Compound; Symmetry; System; Method; Remark; Result; measured
CaF2-type nickel disilicide; -; +1.5% strain applied along the [001] axis; DFT (r2SCAN); -; "ρ_calc 4.883 g/cm^3; average distance from each atom to its closest neighbor 2.332 angstrom; minimum first-shell coordination distance d_min of Si 2.332 angstrom; longest Si bond length in the first coordination shell 2.332 angstrom; average Poisson strain -0.584 %"; unstrained NiSi2 (cubic, Fm-3m): density = 4.89 g/cm³
monoclinic InGa3O6; Cm, no. 8; -; vdW-DF2; -; volume 13.1 A^3/atom; -
tetragonal HfSnS4; P-4m2, no. 115; -; DFT-PBE; doubtful: it includes the strain energy of another functional's geometry; E_form -0.80 eV per atom; -
orthorhombic BSb (boron antimonide); Fmm2, no. 42; -; DFT (LDA); -; volume 22.0 A^3/atom; -
CuPt-type InAlP2; -; -; DFT-PBEsol; -; "ρ_calc 3.711 g/cm^3; average distance from each atom to its closest neighbor 2.408 angstrom"; -
In2Ga2AsSb3; R3m; -; MACE-MPA-0+D3(BJ) (machine-learned potential); -; "elastic modulus C44 18.57 GPa; Poisson's ratio (Hill) 0.317; empirically predicted hardness HV 3.232 GPa; polycrystalline longitudinal elastic wave velocity vl 3.790 km/s; transverse acoustic velocity vT in polycrystalline form 1.962 km/s; θD^el 209.9 K"; -
monoclinic Ti2V2CN; C2/m, no. 12; biaxial ε∥ = +0.5%, (001) plane; DFT (r2SCAN); -; volume 11.8 A^3/atom; -
beta-stannous selenide; -; biaxial ε∥ = +1.6%, (010) plane; r2SCAN+rVV10; -; lowest zone-centre optic mode frequency (negative when imaginary) -72.27 cm-1; -
trigonal CoNiTe2; P-3m1, no. 164; under 5 GPa pressure; DFT-PBE; -; computed bandgap energy 0.00 eV; -
orthorhombic FeNbO4 (ferric niobate); Cmmm, no. 65; -; DFT-PBEsol; not the ground state; max. atomic spin moment ms 3.888 Bohr magnetons; -
PbZnTe2; -; sheet, -0.5% biaxial strain in its plane; AM05; -; lowest zone-centre optic mode frequency (negative when imaginary) 20.02 cm-1; -
rhombohedral BiSbTe3; R3m, no. 160; biaxial ε∥ = -1.5%, (0001) plane; CHGNet 0.3.0+D3(BJ) (machine-learned potential); -; volume 32.3 A^3/atom; -
L12 TaCo3; Pm-3m; -; DFT-PBEsol; -; lowest zone-centre optic mode frequency (negative when imaginary) 172.4 cm-1; -
Fe2Co2PdNi; P4/mmm; -; MACE-MPA-0 (machine-learned potential); -; lowest zone-centre optic mode frequency (negative when imaginary) 106.6 cm-1; -
tetragonal EuPd2Ge2; P4/nmm, no. 129; -; DFT-PBE; doubtful; "density of states N(E) averaged over approximately EF ± 0.2 eV 1.081 states/eV per atom; spin polarization around the Fermi energy 55.29 %"; -
hexagonal FeVN2Br2; P-6m2, no. 187; -; rev-vdW-DF2; -; "lattice parameter a 3.255 angstrom; c-axis length 10.89 angstrom; ρ_calc 4.896 g/cm^3; average distance from each atom to its closest neighbor 2.102 angstrom"; -
alpha-TeO2; P41212; -3.6% uniaxial strain along [110]; PET-OMAD-S (machine-learned potential); -; volume 14.0 A^3/atom; unstrained TeO2 (P41212): volume = 14.70 Å³/atom (diffraction)
WMoS4; -; isolated sheet, +1% equibiaxial in-plane strain; hybrid DFT (HSE06); -; computed bandgap energy 2.01 eV; -
Mn2Pd3Ag3; I4mm; -; SevenNet-l3i5 (machine-learned potential); -; volume 16.2 A^3/atom; -
CdHgSSe; P3m1; -; Stillinger-Weber (force field); -; "elastic modulus C44 25.12 GPa; Poisson's ratio (Hill) 0.297; polycrystalline longitudinal elastic wave velocity vl 3.801 km/s; transverse acoustic velocity vT in polycrystalline form 2.042 km/s; θD^el 228.1 K"; -
tetragonal MnFePt6; P4/mmm, no. 123; biaxial ε∥ = -1.6%, (100) plane; SCAN; -; net spin moment 1.15 Bohr magnetons per atom; -
tetragonal SnSi2Ge3; I-4m2, no. 119; -; DFT (LDA); -; E_form 0.06 eV per atom; -
tetragonal Ag2PbSnSe4; I-4, no. 82; +1.12% shear deformation between [110] and [001]; PBE+D3(BJ); -; "strain energy -0.948 meV atom⁻¹; stress in shear -0.353 GPa"; -
trigonal ScCu2InO4; P-3m1, no. 164; biaxial ε∥ = -1%, (0001) plane; DFT-PBE; -; "strain energy 1.891 meV atom⁻¹; average in-plane stress (σxx + σyy)/2 (tensile > 0) -2.012 GPa"; -
tetragonal YAlN2; P4/mmm, no. 123; -; DFT (r2SCAN); -; "Hill shear modulus 143.1 GPa; aggregate Young's modulus Y (VRH) 342.7 GPa; elastic modulus C11 384.6 GPa; elastic modulus C12 67.89 GPa; elastic modulus C13 107.7 GPa"; -
trigonal Pd3P2S8 (palladium thiophosphate); P-3m1, no. 164; biaxial ε∥ = -0.5%, (0001) plane; DFT (r2SCAN); -; electron effective mass 1.11 mₑ; -
trigonal SnSi3C4; P3m1, no. 156; biaxial ε∥ = +2.25%, (0001) plane; DFT (LDA); -; "strain energy 17.16 meV atom⁻¹; average in-plane stress (σxx + σyy)/2 (tensile > 0) 10.45 GPa"; -
triclinic Mg4SnGeSi2N8; P1, no. 1; +2% strain applied along the [001] axis; HSE06+D3(BJ); -; computed bandgap energy 3.98 eV; -
β-silver monoiodide; P6_3mc, no. 186; -; DFT (LDA); -; volume 32.2 A^3/atom; volume = 34.03 Å³/atom (diffraction)
hexagonal Co2MoVP4; P-6m2, no. 187; +3% strain applied along the [0001] axis; MACE-MPA-0 (machine-learned potential); -; volume 12.8 A^3/atom; -
rhombohedral YGaAl2O6; R32, no. 155; -; HSE06@PBE; -; computed bandgap energy 4.20 eV; -
Bi2Se2Te; -; isolated sheet, +0.8% equibiaxial in-plane strain; HSE06@PBE; -; computed lowest direct bandgap 1.951 eV; -